DFT results

half-Heusler ScPdSb / DFT (LDA) (remark: doubtful: the gap is so narrow that the bands may be inverted) / direction-averaged hole mass mh (harmonic mean): 0.292 m0
LaMn₇O₁₂ [C2/m] / DFT-r2SCAN / maximum site-projected spin moment: 3.940 μ_B; vs measured: ordered moment = 3.86 μB (monoclinic quadruple perovskite I2/m, for Mn, 1.5 K, neutron powder diffraction)
Cu₂GeO₂ [C2/c] / MACE-MPA-0 (machine-learned potential) (remark: without LO-TO splitting) / ω_max(Γ): 528 1/cm
ordered Ba₀.₅Ca₀.₅SnO₃ [P4/mmm] / DFT-PBEsol / lowest q = 0 optical phonon frequency ν_opt (minus sign if imaginary): -128.6 1/cm
hexagonal Ta₂N [P3̄1m], -1.2% uniaxial strain parallel to [0001] / DFT-PBE / calculated Eg: 0.0 eV; vs measured: unstrained Ta2N (phase not stated): band gap = 0 eV (metallic, no gap)
PbHgSeTe [P4/mmm] / SCAN / electronic density of states near the Fermi level (within about 0.2 eV): 0.272 states/eV per atom / Fermi velocity averaged over the Fermi surface: 6.832 10⁵ m/s
ordered Cd₀.₅Zn₁.₅SnO₃ [Pmm2] / PBE+D3(BJ) / a-axis lattice constant: 3.558 Å / unit-cell edge length b: 12.20 Å / c-axis length: 4.349 Å / ρ_calc: 5.646 g/cm³ / ⟨dNN⟩: 2.033 Å / shortest Zn–neighbor distance in the first coordination shell: 1.950 Å
HfZr2S6 [Immm] / MACE-MPA-0 (machine-learned potential) / heat of formation: -1.3 eV atom⁻¹
Pb₆SeTe₅ [P2/m] / GFN1-xTB (tight binding) / lowest q = 0 optical phonon frequency ν_opt (minus sign if imaginary): -36.20 1/cm
NaLi₂F₃ [I4/mmm] / DFT-PBE / a-axis lattice constant: 3.096 Å / c-axis length: 12.76 Å / ρ_calc: 2.550 g/cm³ / ⟨dNN⟩: 2.011 Å
GeSiO2S2 [C2], +1.5% shear strain between [010] and [100] / DFT-PBEsol / E_strained − E_unstrained: 0.430 meV per atom / tangential stress: 0.495 GPa
ordered CoGa₀.₅Al₀.₅ [P4/mmm], +2% (110) biaxial strain, out-of-plane dimension fixed / PET-MAD-S 1.6 (machine-learned potential) / E_strained − E_unstrained: 11.46 meV per atom / average in-plane normal stress (+ tensile, − compressive): 7.712 GPa
GeSb2Te4 [R-3m] / DFT-r2SCAN (remark: doubtful) / electronic density of states near the Fermi level (within about 0.2 eV): 0.312 states/eV per atom
Ba₂SnZrO₆ [P4/mmm] / DFT-r2SCAN (remark: doubtful) / direction-averaged hole mass mh (harmonic mean): 1.393 m0
SrCaNCl [R3m], (0001) biaxial strain, ε = +2.4% / DFT-PBEsol / cell volume per atom: 21 A^3/atom
ZnSnSe₂ [Pm] / BLYP (remark: without LO-TO splitting) / ω_max(Γ): 180 1/cm
ordered CaSe₀.₇₅Te₀.₂₅ [Cm] / MACE-MPA-0+D3(BJ) (machine-learned potential) (remark: without LO-TO splitting) / ω_max(Γ): 210 1/cm
Si [R3̄m], under an applied pressure of 10 GPa / LAK / electronic density of states near the Fermi level (within about 0.4 eV): 0.378 states/eV per atom / H − H(Pm3̄m): 13.67 meV per atom
AuAg₃In₃Ga [Amm2], (010) biaxial strain, ε = -1% / AM05 / cell volume per atom: 19 A^3/atom
Hf₅Ge₃ [P6₃/mcm], (101̄0) biaxial strain, ε = -1% / DFT-PBE / electronic density of states near the Fermi level (within about 0.4 eV): 0.503 states/eV per atom / E_strained − E_unstrained: 3.348 meV per atom / average in-plane normal stress (+ tensile, − compressive): -2.685 GPa
NbW2MoS8 [Pmm2] / DFT (LDA) / electronic density of states near the Fermi level (within about 0.4 eV): 0.230 states/eV per atom
Fe₃SSe₂ [Cmcm], at the lattice parameters of Cu₃SSe₂ / DFT-HSE06 / maximum site-projected spin moment: 3.250 μ_B
KAu₄In₆ [P6̄m2] / DFT (LDA) / electronic density of states near the Fermi level (within about 0.4 eV): 0.338 states/eV per atom
TiNb5W2C4 [Pm], -0.8% uniaxial strain along [001] / AM05 / cell volume per atom: 13 A^3/atom
MnPtNi₆ [P4/mmm], +1% uniaxial strain parallel to [110] / DFT-PBEsol / average lateral strain: -0.297 %
Sb₂S₃, 2D sheet, biaxial in-plane strain ε = +0.8% / revPBE+D3(BJ) / E_strained − E_unstrained: 0.841 meV per atom / average in-plane stress (tensile positive): 0.482 N/m
Sr2HfTiO6 [Amm2], +1% biaxial strain in the (001) plane / DFT-PBEsol / cell volume per atom: 13 A^3/atom
cubic double perovskite Ba₂BiSbO₆, (001) biaxial strain, ε = +2.4% / PBEsol+D3 / electron effective mass: 0.29 m0
Ca3Fe2O6 [I4/mmm] / rigid-ion Morse (force field) / compression modulus: 131 GPa
Cu5NiSn2 [Pmm2] / PET-OMat-S (machine-learned potential) / cell volume per atom: 14 A^3/atom
NiRu₂ [Immm] / PET-OMat-S (machine-learned potential) / arithmetic mean of the Voigt and Reuss shear moduli: 128.4 GPa / modulus of elasticity (Hill average): 329.1 GPa / Voigt-Reuss-Hill Poisson ratio ν_VRH: 0.281 / polycrystalline longitudinal sound velocity: 6.129 km/s / shear sound speed (polycrystalline): 3.380 km/s / Debye temperature derived from elastic moduli: 478.9 K
V₄Mn₂Fe₃O₁₈ [P1̄] / PBE+U / maximum site-projected spin moment: 4.290 μ_B